Computed values

r2SCAN meta-GGA run on Sr4Fe3O10 (I4/mmm) finished: mean atomic volume = 12.0 Å³/atom
r2SCAN+rVV10 run on Nb3Si2 (P4/mbm) finished: mean atomic volume = 15.8 Å³/atom
r2SCAN meta-GGA run on NaSCN (Pnma) finished: mean atomic volume = 18.7 Å³/atom [expt.: volume = 19.36 Å³/atom (diffraction)]
r2SCAN+rVV10 run on Cd2SiS4 (I-4) finished: mean atomic volume = 22.6 Å³/atom